Simulation summary

BaSn2Te3 (space group P-3m1), P-3m1 ordering, 33% unlike pairs by PET-OMAD-S (machine-learned potential) → mean atomic volume 34.9 Å3/atom
Ga2SiSe (space group Fdd2) by HSEsol → computed band gap 1.69 eV
V6CuTeSe (space group P-6) by HSE06 → computed band gap 0.00 eV
Ru2NiSn (space group P4/mmm) by HISS → density of states within about 0.2 eV of the Fermi energy 0.457 states/eV per atom, average Fermi velocity 4.018 10⁵ m/s
Fe6In2SnPb3 (space group Imm2), under 9 GPa pressure by PBEsol (remark: not the ground state) → DOS spin polarization near EF -43.03 %, largest on-site spin moment 1.785 μ_B
Heusler NbCo2Al, under 8 GPa pressure by PET-OMat-S (machine-learned potential) → mean atomic volume 12.8 Å3/atom
RuNiAl2 (space group P4/mmm), +1% biaxial strain in the (100) plane by r²SCAN → density of states within about 0.2 eV of the Fermi energy 0.213 states/eV per atom, average Fermi velocity 6.602 10⁵ m/s, E(ε) − E(0) 3.051 meV atom⁻¹, mean biaxial stress (tension positive) 3.970 GPa
TiPtSe2Te2 (space group P3m1) by r2SCAN+D3(BJ) → density of states within about 0.2 eV of the Fermi energy 0.293 states/eV per atom
Ba2CuSi2O7 (space group P-421m), under 4 GPa pressure by HSE06 → mean atomic volume 14.7 Å3/atom [measured: Ba2CuSi2O7 (P-421m) at ambient pressure: volume = 15.19 Å³/atom (diffraction)]
Ti2Co3Cu2 (space group R3m) by r²SCAN → density of states within about 0.2 eV of the Fermi energy 0.777 states/eV per atom, DOS spin polarization near EF -13.24 %, largest on-site spin moment 1.992 μ_B
Ta5Fe (space group Cmmm), FM ordering by MGGAC → density of states within about 0.4 eV of the Fermi energy 0.993 states/eV per atom, DOS spin polarization near EF 7.02 %, largest on-site spin moment 1.743 μ_B
Fe9Se10 (space group P-1) by PBEsol (remark: doubtful) → magnetic moment 0.38 μB per atom